DFT results

CsI (Fm-3m), -3% biaxial strain in the (001) plane; PBE+D3(BJ) (remark: without LO-TO splitting); highest-frequency Γ mode without LO–TO splitting: 81 cm⁻¹ [expt.: unstrained CsI (Pm-3m): highest zone-centre phonon 63.71 cm⁻¹ (measured phonon dispersion)]